[PET-MAD-S 1.6 (machine-learned potential)] SrClI [P4/nmm]: volume = 32 Å³ per atom
[PBEsol] ScHfSnN [P-6m2]: elastic constant C33 = 250.6 GPa, elastic constant C44 = 92.01 GPa, Poisson's ratio (Hill average) = 0.238, longitudinal speed of sound in a polycrystal = 5.322 km/s, transverse speed of sound in a polycrystal = 3.119 km/s, elastic Debye temperature = 405.9 K
[PET-OMat-S (machine-learned potential)] BaCuGe3 [I4mm]: volume = 22 Å³ per atom
[r2SCAN+SOC] NbTiC2 [Pmmn]: density of states within about 0.2 eV of the Fermi level = 0.298 states/eV per atom
[r2SCAN0] delafossite ScCuO2 [R-3m], +1.5% biaxial strain in the (11-20) plane, other dimensions held: computed smallest direct gap = 4.724 eV, energy relative to the unstrained cell = 7.285 meV/atom, mean in-plane stress, positive in tension = 5.959 GPa [measured: unstrained ScCuO2 (3-layer polytype, R-3m): optical gap = 3.88 eV (powder, UV-vis absorption spectra)]
[r2SCAN] Pb3HgTe4 [Cmmm]: energy of formation = -0.4 eV per atom
[HSE06] Si3C [Pmn21], -1.5% biaxial strain in the (100) plane: computed band gap = 0.0 eV
[HSE06] Ru3Si [Fm-3m]: lowest optical phonon at the zone centre (negative if imaginary) = 208.0 cm⁻¹
[HISS] MoPd [Pmma]: lowest optical phonon at the zone centre (negative if imaginary) = 94.29 cm⁻¹
[r2SCAN0] GaAl3B2As6 [P3m1]: computed band gap = 1.8 eV
[DD-r2SCANH] MgSnAs2 [Pna2_1], same cell size and shape as MgGeAs2: computed band gap = 2.0 eV
[r2SCAN] CsTlSnF6 [P312] (remark: doubtful: two programs disagree under PBEsol): lattice constant c = 5.613 Å
[r2SCAN] Ir2Ag [I4/mmm]: resistivity times mean free path, ρλ (in the basal plane) = 8.755 10⁻¹⁶ Ω m², resistivity times mean free path, ρλ (along c) = 14.26 10⁻¹⁶ Ω m²
[MACE-MPA-0 (machine-learned potential)] CaZn2WAs4 [I-42m] (remark: without LO-TO splitting): top optical phonon = 245 cm⁻¹
[PBEsol] RbKAuAs [Amm2]: mean electron mass = 0.29 electron masses
[PBEsol] AuPd2Al4 [Cmmm]: density of states within about 0.2 eV of the Fermi level = 0.277 states/eV per atom
[MACE-MPA-0 (machine-learned potential)] Nb5Fe [P4/mmm]: energy of formation = 0.0 eV per atom
[PBEsol] Nb2W2VC5 [P3m1]: density of states within about 0.2 eV of the Fermi level = 0.578 states/eV per atom, shear modulus (Hill average) = 163.5 GPa, Young's modulus (Hill average) = 421.3 GPa, elastic constant C11 = 567.3 GPa, elastic constant C12 = 209.4 GPa, elastic constant C13 = 158.8 GPa
[HSE06] Al2BP3 [P3m1], at 3 GPa: computed smallest direct gap = 2.220 eV
[r2SCAN] BaSrCu2P2 [P-3m1]: density = 5.214 g/cm³, mean distance to the nearest neighbour = 2.683 Å, lattice constant a = 4.145 Å, lattice constant c = 8.863 Å, mean distance from the Cu site to its 3 nearest neighbours = 2.393 Å
[r2SCAN] Cu2HgGeS2Te2 [Fmm2], (010) plane strained biaxially by -0.8%: lowest optical phonon at the zone centre (negative if imaginary) = 21.54 cm⁻¹
[PBEsol] Ti2NbAl3 [P-3m1]: density of states within about 0.2 eV of the Fermi level = 0.655 states/eV per atom, shear modulus (Hill average) = 56.14 GPa, Young's modulus (Hill average) = 146.2 GPa, elastic constant C11 = 214.1 GPa, elastic constant C12 = 121.0 GPa, elastic constant C13 = 38.48 GPa
[PBEsol] Cs2Al2P2S [C2/m], (001) plane strained biaxially by +2%: lowest optical phonon at the zone centre (negative if imaginary) = 51.94 cm⁻¹
[RPA@r2SCAN] Nb4Cr [I4/m] (remark: doubtful: it includes the strain energy of another functional's geometry): energy of formation = 0.1 eV per atom